DFT results

α-cesium lead bromide, shear strain of +1.5% between the [110] and [001] directions by GLLB-SC → electron band mass 0.24 mₑ
Al4PAsSb2 (P1, triclinic), lattice fixed to that of Ga4PAsSb2 by LDA → calculated minimum direct band gap 0.636 eV
alpha-lead(II) oxide (P4/nmm, tetragonal) by PBE+D3(BJ) → volume per atom 20 Å3/atom [observed: volume = 19.64 Å³/atom (2 K, diffraction)]
GaScMgO4 (R3m, rhombohedral) by PBEsol → electron band mass 0.41 mₑ
ordered Hf0.25Zr0.75O2 (P-4m2, tetragonal), -1% strain applied along the [110] axis by PBEsol → energy difference ΔE with respect to the unstrained lattice 1.615 meV/atom, stress along the uniaxial loading direction (positive for tension) -4.404 GPa
SnWS3Se (P3m1, trigonal), biaxial ε∥ = +2%, (0001) plane by r2SCAN+rVV10 → electronic DOS in a window of about ±0.2 eV centered on the Fermi energy 0.206 states/eV per atom
Ti4S3SeTe4 (P3m1, trigonal) by rev-vdW-DF2 → volume per atom 24 Å3/atom
Ni7AuIn4 (P-6m2) by MACE-MPA-0 (machine-learned potential) → volume per atom 15 Å3/atom
Ga2InAs3 (P3m1, trigonal), biaxial ε∥ = +1.6%, (10-10) plane by PBEsol+D4 → energy difference ΔE with respect to the unstrained lattice 4.789 meV/atom, average of the two in-plane principal stresses (tension taken as positive) 2.002 GPa
Sr2MnFeO6 (Fm-3m) by PBEsol → largest on-site spin moment 2.958 μ_B
Sn2Ge2Se3Te (P4/mmm, tetragonal) by PET-OMAD-S (machine-learned potential) (remark: without LO-TO splitting) → maximum zone-center phonon frequency (no LO-TO splitting) 148 cm^-1
Ga2NP (R3m, rhombohedral) by LAK → electronic DOS in a window of about ±0.2 eV centered on the Fermi energy 0.040 states/eV per atom
KLiTaNbO6 (R3) by PBEsol → electron band mass 0.72 mₑ
B2 CoGa (Pm-3m), -3% biaxial strain in the (001) plane by PBEsol (remark: doubtful: differences from other cells or methods may come from unequal k-meshes, smearings or other settings; without LO-TO splitting) → maximum zone-center phonon frequency (no LO-TO splitting) 260 cm^-1
BiSbSeTe2, nanosheet by PBEsol (remark: doubtful) → electron affinity (EA) 4.5 eV
nickel(II) oxide (NiO), nanosheet, strained -0.75% along both in-plane axes by PBEsol → electron work function 4.9 eV
MoW2N3 (R3, rhombohedral), biaxial ε∥ = +1.6%, (0001) plane by PBE → electronic DOS in a window of about ±0.4 eV centered on the Fermi energy 0.679 states/eV per atom
Sc3InAl2N6 (P3m1) by PBEsol → harmonic average of the effective mass of holes over crystal directions 0.535 mₑ, Hill shear modulus 144.4 GPa, Young's modulus E in the Hill approximation 355.0 GPa, elastic constant C11 424.0 GPa, elastic constant C12 130.9 GPa
ZnMgSSe (P3m1, trigonal) by GW (G0W0@PBEsol) → calculated VBM–CBM gap 3.2 eV
In6Se5S, sheet, +2.4% biaxial strain in its plane by HSE06@PBE (remark: doubtful) → ionization energy 6.4 eV
1T-HfSe2 (P-3m1) by r2SCAN0 → calculated minimum direct band gap 3.041 eV [observed: smallest direct gap = 2.02 eV (1T, reflectivity)]
Fe4Mn (I4/mmm, tetragonal) by MEAM (force field) (remark: doubtful: it relaxed to a cell whose proportions differ from the given one's by over 8%) → volume per atom 12 Å3/atom
CdCaAsBr (Pmm2, orthorhombic) by PET-OMAD-S (machine-learned potential) (remark: without LO-TO splitting) → maximum zone-center phonon frequency (no LO-TO splitting) 248 cm^-1
Ta4Fe2S5Se5 (Cm, monoclinic), AFM, alternating (001) planes by LDA → magnetic moment per atom 0.0 μB per atom